Simulation summary

ordered Ge₀.₈₇₅Si₀.₁₂₅ in P-43m; r²SCANh; formation energy: 0.00 eV/atom
Zn₂Ge₅N₈ in P2₁/m; DFT-r2SCAN; formation energy: -0.17 eV/atom
ScVCoB₆ in Pmma; DFT-r2SCAN; formation energy: -0.69 eV/atom
MgPdAs in I4/mmm; DFT-r2SCAN; formation energy: -0.39 eV/atom
BaPbTi₂O₆ in I4mm; DFT-r2SCAN; formation energy: -2.97 eV/atom
Fe₂Al₂As₂O₉ in Pbam; r²SCAN+U; formation energy: -2.11 eV/atom
ordered Ti₅Ge₀.₅Si₂.₅ in I422; DFT-r2SCAN; formation energy: -0.75 eV/atom
KNaAu4 in F-43m; BEEF-vdW; formation energy: -0.34 eV/atom
YScSnSe₄ in R3m; r²SCAN+rVV10; formation energy: -1.52 eV/atom
Ca₂B₅C₇ in Pmm2; DFT-r2SCAN; formation energy: -0.25 eV/atom
Ti₂O₃ in Pbca; r²SCAN+U; formation energy: -3.12 eV/atom; vs observed: Ti2O3 (R-3c): formation enthalpy = -1521 kJ/mol (298 K, Kubaschewski thermochemical tables)
ordered Ga₀.₅Al₀.₅P in P-4m2; DFT-r2SCAN; formation energy: -0.63 eV/atom
Ni₂H in Pnnm; DFT-r2SCAN; formation energy: 0.04 eV/atom; vs observed: NiH0.5 (alloy): formation enthalpy = -2.2 kJ/mol, or -0.0152 eV/atom (298 K, calorimetry)
PbZnO2 in Ima2; DFT-HSE06; formation energy: -1.23 eV/atom
SnGe₂O₆ in P4₂/mnm; DFT-r2SCAN; formation energy: -1.79 eV/atom
PbSc₂Te₃Se in Pnma; DFT-r2SCAN; formation energy: -1.21 eV/atom
TlAgSc₂Te₄ in Cmcm; DFT-HSE06; formation energy: -0.95 eV/atom
Li2Mg12ScAlO16 in Pmmm; r²SCAN+rVV10; formation energy: -3.04 eV/atom
ordered In₀.₈₇₅Al₀.₁₂₅Sb in F-43m; r²SCAN+rVV10; formation energy: -0.20 eV/atom
fluorite-type NbH₂; DFT-r2SCAN; formation energy: -0.27 eV/atom
Sr₃LaAgMn₂O₉ in P321; DFT-r2SCAN; formation energy: -2.61 eV/atom
Sr₃LaNi₄H₁₂ in Im-3m; DFT-r2SCAN; formation energy: -0.47 eV/atom
Ta6WMnFe8Sb8 in F-43m; DFT-r2SCAN; formation energy: -0.09 eV/atom
AlWO4 in Cmmm; r²SCAN+U; formation energy: -2.67 eV/atom